* Y3PtAl3Si2 (P-62m): DFT (PBEsol) elastic constant C33 206.1 GPa, elastic constant C44 100.7 GPa, Poisson's ratio (Hill average) 0.228, longitudinal speed of sound in a polycrystal 5.875 km/s, transverse speed of sound in a polycrystal 3.486 km/s, elastic Debye temperature 431.4 K
* Rb2KAu3Bi2 (No. 166), under 2 GPa pressure: CHGNet 0.3.0 (machine-learned potential) volume 31.3 Å³ per atom
* MoAl4 (No. 166): HSE06 hybrid DFT lowest optical phonon at the zone centre (negative if imaginary) 82.21 cm⁻¹
* HfTaNbC3 (No. 44): r2SCAN+D3(BJ) (remark: doubtful: it includes the strain energy of another functional's geometry) formation energy -0.89 eV per atom
* Co4PtNi (No. 191), under 6 GPa pressure: r2SCAN+rVV10 volume 11.4 Å³ per atom
* SnZrCl6 (No. 148), +1.6% [0001] uniaxial strain: HSE06 hybrid DFT (remark: without LO-TO splitting) highest zone-center phonon frequency 326 cm⁻¹
* MgV2S5O (No. 8): DFT-LDA (remark: doubtful: it includes the strain energy of another functional's geometry) energy of mixing from MgV2O6 and MgV2S6 in the C2/m structure 32.78 meV/atom
* Mo2Ru3Ir2Rh (Amm2): optPBE-vdW formation energy -0.24 eV per atom
* AuCu2PSe4 (I-42m): HSE06 hybrid DFT theoretical band gap 0.93 eV
* Ru2Ni (No. 139): DFT (PBEsol) elastic constant C13 217.9 GPa, elastic constant C33 390.7 GPa, elastic constant C44 188.6 GPa, Drude plasma energy (mean over directions) 6.711 eV, Drude plasma energy (in the basal plane) 7.294 eV, Drude plasma energy (along c) 5.357 eV
* LiTaRuSi (No. 216): RPA@r2SCAN formation energy -0.49 eV per atom
* CaYCuAg (F-43m): r2SCAN meta-GGA density of states within about 0.2 eV of the Fermi level 0.692 states/eV per atom, mean Fermi velocity 5.659 10⁵ m/s, Drude plasma energy (mean over directions) 5.607 eV, resistivity times mean free path, ρλ (mean over directions) 9.653 10⁻¹⁶ Ω m²
* IrPt (No. 221): DFT-LDA density of states within about 0.2 eV of the Fermi level 1.510 states/eV per atom, mean Fermi velocity 3.448 10⁵ m/s
* Zr2InC MAX phase (P63/mmc): AM05 (remark: doubtful: it includes the strain energy of another functional's geometry) formation energy -0.78 eV per atom
* Ni9CdIn2 (No. 164), in the unit cell of Pt9CdIn2: HISS theoretical band gap 0.00 eV
* K2CaPbO4 (No. 10): r2SCAN meta-GGA volume 15.7 Å³ per atom
* Hf2Sn (No. 139): DFT (PBEsol) formation energy -0.37 eV per atom
* RhPtCuAl (No. 47): AM05 theoretical band gap 0.00 eV
* LiMgPdSn-type CrFeCoGe: MGGAC (remark: doubtful) net magnetic moment 0.70 μB per atom [measured: saturation moment per atom = 0.75 μB (polycrystal, 5 K, M(H) in a PPMS)]
* NbRh2Al3 (P4/mmm): PET-OMat-S (machine-learned potential) formation energy -0.81 eV per atom
* germanium(IV) oxide (GeO2) (No. 1): DFT (PBEsol) (remark: without LO-TO splitting) highest zone-center phonon frequency 960 cm⁻¹ [measured: GeO2 (rutile, P42/mnm): highest zone-centre phonon = 870 cm⁻¹ (single crystal, B2g, Raman)]
* Zr3SnH (No. 221): r2SCAN meta-GGA formation energy -0.51 eV per atom
* Ca2CuAuZn4Sn2 (No. 38): r2SCAN meta-GGA density of states within about 0.4 eV of the Fermi level 0.382 states/eV per atom, shear modulus (Hill average) 21.69 GPa, Young's modulus (Hill average) 58.79 GPa, highest zone-centre vibration of the computed cell 231.3 cm⁻¹, energy of mixing from CaAuZn2Sn and CaCuZn2Sn in the I4mm structure -5.972 meV/atom, Poisson's ratio (Hill average) 0.355
* RbLiSe (No. 129): DFT-LDA theoretical band gap 2.42 eV